First-principles data

compound; space group; system; method; remark; result; experimental value
indium monoantimonide-I; -; -; PW91; -; V/N 36.1 Å3/atom; volume 34.12 Å³/atom (diffraction)
TaSi₃C₂Ge₂; P3m1, #156; under 4 GPa; GGA-PBE; -; "cell parameter a 3.074 Å; c 13.82 Å; density 6.381 g/cm^3; average nearest-neighbor distance 2.114 Å; average nearest-neighbor distance at the 10-coordinate Ta site 2.912 Å"; -
marcasite-type RuP2; Pnnm; +3% biaxial strain in the (100) plane, other dimensions held; CHGNet 0.3.0 (machine-learned potential); without LO-TO splitting; ω_max(Γ) 293 cm-1; -
BAlN₂; C2, #5; -; r²SCAN; doubtful: it includes the strain energy of another functional's geometry; ΔEf -1.21 eV/atom; -
ScBaPI2; P-6m2; at 6 GPa; r²SCAN+rVV10; -; "cell parameter a 4.200 Å; c 11.23 Å; density 4.518 g/cm^3; average nearest-neighbor distance 2.942 Å; average nearest-neighbor distance at the 3-coordinate Sc site 2.425 Å"; -
Ru₄CoNiAl₆; Cmmm, #65; -; DFT-LDA; -; largest on-site spin moment 0.165 Bohr magnetons; -
CrNbCSi; R3m, #160; -0.8% isotropic strain within the (0001) plane; GGA-PBEsol; -; V/N 12.1 Å3/atom; -
ordered Bi₂Se₀.₅S₀.₅; Pc, #7; -; rVV10; doubtful: it includes the strain energy of another functional's geometry; ΔEf -0.07 eV/atom; -
CdSnSeTe; P3m1, #156; -; GGA-PBE; -; "density 5.203 g/cm^3; average nearest-neighbor distance 2.810 Å; cell parameter a 4.959 Å; c 6.560 Å; average nearest-neighbor distance at the 4-coordinate Sn site 2.915 Å"; -
8H-carborundum; -; +1% isotropic strain within the (0001) plane; Tersoff (force field); -; V/N 10.5 Å3/atom; unstrained SiC (8-layer polytype, P63mc): volume 10.34 Å³/atom (diffraction)
BC₂N; Pmm2, #25; -2.25% isotropic strain within the (100) plane; GGA-PBE; -; "cell parameter a 2.549 Å; lattice parameter b 2.509 Å; c 3.563 Å; density 3.560 g/cm^3; average nearest-neighbor distance 1.536 Å; minimum distance from C to its nearest neighbors 1.523 Å"; -
wurtzite ZnS; P63mc; +2.25% uniaxial strain along [0001], other dimensions held; GGA-PBEsol; -; "average nearest-neighbor distance 2.334 Å; minimum distance from Zn to its nearest neighbors 2.334 Å; maximum first-shell Zn–neighbour separation r_max 2.353 Å"; -
SiGe; P3m1; -; DFT-LDA; -; computed min. direct gap 0.956 eV; -
YScAlN₃; I4mm, #107; under 12 GPa; GGA-PBE; -; V/N 11.3 Å3/atom; -
InGaPSb; Pmm2; -; DFT-LDA; -; ΔEf -0.15 eV/atom; -
CoAuBi₄; C2/m, #12; -; rev-vdW-DF2; -; V/N 25.0 Å3/atom; -
indium orthophosphate; P3₁21, #152; -; r²SCAN; doubtful; harmonic mean of the directional hole effective masses 3.514 m0; -
NaAgTe; P4/nmm, #129; -; DFT-LDA; -; ΔEf -0.52 eV/atom; -
Li2CaGeO4; I-42m; -1.5% biaxial strain in the (001) plane, other dimensions held; PW91; -; electron effective mass m* 0.49 m0; -
BiInSeTe₂; -; two-dimensional (2D) nanosheet; PBE+D3(BJ); -; electron effective mass m* 0.26 m0; -
In2Ga2AlN5; R3m; +3% uniaxial strain along [11-20]; DFT-LDA; -; average transverse strain -0.689 %; -
NbW2O8; Cmmm; -; GGA-PBE; -; ΔEf -2.25 eV/atom; -
ordered Sn₀.₅Ge₀.₅; I4̄m2, #119; +1.2% [110] uniaxial strain; SCAN; -; "density of states within about 0.2 eV of the Fermi energy 0.444 states/eV per atom; ⟨vF⟩ 12.60 10⁵ m/s"; -
PbHgS₂; R3m, #160; -; GW (G0W0 from PBE); -; computed energy gap 1.21 eV; -
Y₃SiF₅; P6̄2m, #189; -; GGA-PBEsol; doubtful: the gap is so narrow that the bands may be crossed or inverted; computed energy gap 0.09 eV; -
KNa₂LiO₂; I4mm, #107; -; GGA-PBEsol; -; ΔEf -1.29 eV/atom; -
CdMnS2; Cm; -; PBE+U; -; "harmonic mean of the directional hole effective masses 0.504 m0; largest on-site spin moment 4.310 Bohr magnetons"; -
InGaAl2O6; Cm; -0.5% biaxial strain in the (001) plane; DFT-LDA; -; computed energy gap 2.73 eV; -
Ca₂CrMoO₈; I4̄m2, #119; -; r²SCAN; doubtful; computed energy gap 2.88 eV; -
LuSc₂AlN₄; I4̄m2, #119; -; GGA-PBE; -; ΔEf -1.54 eV/atom; -
TaW₆; Fmmm, #69; -1% isotropic strain within the (010) plane; EAM (force field); -; "energy difference ΔE with respect to the unstrained lattice 5.426 meV atom⁻¹; average of the two in-plane principal stresses (tension taken as positive) -5.507 GPa"; -
TaNb2WC2; P3m1; P3m1 order with 10% unlike pairs; GGA-PBE; -; V/N 13.7 Å3/atom; -